Computed values

compound; space group; case; measured; theory; remark; result
BrLa₃O₄; P4/mmm, no. 123; -; -; SG4; -; "single-crystal elastic constant C33 67.07 GPa; single-crystal elastic constant C44 4.23 GPa; VRH Poisson's ratio 0.334"
AgPt₂Ta; P4/mmm, no. 123; -; -; PET-OMat-S (machine-learned potential); -; formation energy -0.38 eV atom⁻¹
As₂B₃N; Cmc2₁, no. 36; -; -; PBEsol; -; "orientationally averaged effective hole mass (harmonic average) 0.417 m₀; G_VRH 168.8 GPa; VRH Young's modulus 389.4 GPa; maximum phonon frequency at Γ (simulation cell) 924.4 cm⁻¹; energy relative to the composition-weighted average of BN and BAs in their P63mc forms 322.2 meV atom⁻¹; VRH Poisson's ratio 0.153"
O₂Pb; I4₁/amd, no. 141; (100) in-plane biaxial strain of -1.5%; unstrained O2Pb (P42/mnm): highest zone-centre phonon = 653 cm⁻¹ (Raman); PET-MAD-S 1.6 (machine-learned potential); without LO-TO splitting; highest Γ-point phonon frequency 669 cm⁻¹
CaCl₂Cs₂I₂; I4/mmm, no. 139; +1.5% strain applied along the [100] axis; -; r2SCAN; -; "softest optical mode frequency at q = 0 (negative if unstable) 30.40 cm⁻¹; average high-frequency dielectric constant 2.828; directionally averaged long-wavelength refractive index 1.682"
GeIr₃; I4/mcm, no. 140; -; -; LDA; -; cell volume per atom 13.9 Å³ per atom
AlRuSc₂; Fm3̄m, no. 225; -; -; MS2; -; cell volume per atom 17.7 Å³ per atom
PH4Br; P4/nmm; +1.5% shear strain between [100] and [001]; -; HSE06+D3; without LO-TO splitting; highest Γ-point phonon frequency 2497 cm⁻¹